Calculated properties

Q: What does DFT-PBE give for monoclinic Ga2Ni3Sb2 (110) (space group C2/m, no. 12) (7.3 Å thick film)?
A: The γ_surf is 0.98 J/m².

Q: What does DFT-PBE give for monoclinic NbAs2 (100) (space group C2/m, no. 12) (16.4 Å thick film)?
A: The γ_surf is 1.43 J/m².

Task: estimate the DFT-PBEsol result for Ga incorporated on the Ge sublattice in rhombohedral ordered Ge0.125Si0.875 (space group R3, no. 146) (1 in every 4 substituted).
Answer: mean density of states in a window of roughly ±0.4 eV centred on E_F 0.143 states/eV per atom

Task: estimate the DFT-r2SCAN result for monoclinic AlB2N3 (010) (space group Cc, no. 9) (4.0 Å thick film).
Answer: conduction band minimum below the vacuum level 2.97 eV

Q: What does WC give for hcp Cd (10-10) (space group P6_3/mmc, no. 194) (5.1 Å thick film)?
A: The calculated bandgap energy is 0.00 eV.
In experiments on bulk Cd (P63/mmc), the band gap is 0 eV (a metal, no gap).

Task: estimate the DFT-r2SCAN result for the neutral Na self-interstitial in rhombohedral YNaS2 (space group R-3m, no. 166) (simulation box of 28 atoms).
Answer: max. displacement of host atoms 0.409 Å

Q: What does DFT-PBEsol give for orthorhombic SnO2 (space group Pbca, no. 61)?
A: The enthalpy of formation is -1.68 eV atom⁻¹.
As measured, SnO2 (P42/mnm) has a formation enthalpy of -577.6 kJ/mol, or -1.995 eV/atom (298 K).

Q: What does rSCAN give for rock salt LiH (001) (16.1 Å thick film)?
A: The calculated smallest valence-to-conduction band gap at the same k-point is 3.174 eV.